Calculated properties

Y2NClI2 [P-4m2]
functional: PBEsol
calculated smallest direct gap: 0.645 eV

ordered WS0.5Se1.5 [#10]
functional: PBE
calculated smallest direct gap: 1.139 eV

Cu7InO4 [#12], -3% biaxial strain in the (100) plane
functional: PBE
remark: doubtful: the gap is so narrow that the bands may be crossed or inverted
calculated smallest direct gap: 0.417 eV

half-Heusler CoZrSb
functional: PBE
calculated smallest direct gap: 1.733 eV

PbCO3 [R3m]
functional: PBE
calculated smallest direct gap: 3.386 eV
experimental value: PbCO3 (Pnma): band gap = 4.4 eV

Mo2Se3Te [P3m1]
functional: PBEsol0
calculated smallest direct gap: 2.288 eV
experimental value: Mo2Se3Te (alloy, P63/mmc): optical gap = 1.42 eV (1 layer, photoluminescence peak)

HgMgSe2 [P3m1]
functional: PBE0
calculated smallest direct gap: 1.846 eV

B2NP [#156], +1% uniaxial strain along [1-100], other dimensions held
functional: LDA
calculated smallest direct gap: 0.934 eV

Sn3Ca2BaO9 [#123]
functional: PBE
calculated smallest direct gap: 1.971 eV

ordered W0.5Mo0.5S2 [#187], +1% uniaxial strain along [1-100]
functional: PBE0@PBE
calculated smallest direct gap: 2.872 eV
experimental value: unstrained W0.5Mo0.5S2 (alloy, 2H, P63/mmc): smallest direct gap = 1.94 eV (80 K, reflectance spectroscopy)

LaOCl [#129]
functional: PBE
calculated smallest direct gap: 4.036 eV

ordered Na0.75Li0.25S [#164], -2.4% biaxial strain in the (0001) plane
functional: LDA
calculated smallest direct gap: 1.057 eV

CdMg2O3 [P3m1]
functional: r2SCAN
calculated smallest direct gap: 1.453 eV

BaAl2HfO6 [R32]
functional: AM05
calculated smallest direct gap: 3.234 eV

Sn3PbBa2O9 [#123], +3.6% shear strain between [100] and [001]
functional: HSE06@PBE
calculated smallest direct gap: 2.819 eV

fluorite-type BaF2
functional: r2SCAN
calculated smallest direct gap: 7.516 eV
experimental value: smallest direct gap = 11.0 eV (fluorite, single crystal, Γ15-Γ1 interband transition, above exciton peak, reflection spectra)